Simulation summary

| Formula | Space group | Case | Functional | Bulk modulus K [GPa] | experimental value |
|---|---|---|---|---|---|
| delafossite InAgO$_2$ | R$\bar{3}$m | +0.5% equibiaxial strain in (0001) | DFT (PBEsol) | 122 | - |
| Li$_2$SiO$_3$ | Cmc2$_1$ | - | DFT (PBEsol) | 79 | - |
| B1 SrS | - | - | DFT-LDA | 59 | bulk modulus = 58 GPa (powder) |
| Al$_3$Ru$_2$Ni | P$\bar{3}$m1 | - | DFT (PBEsol) | 205 | - |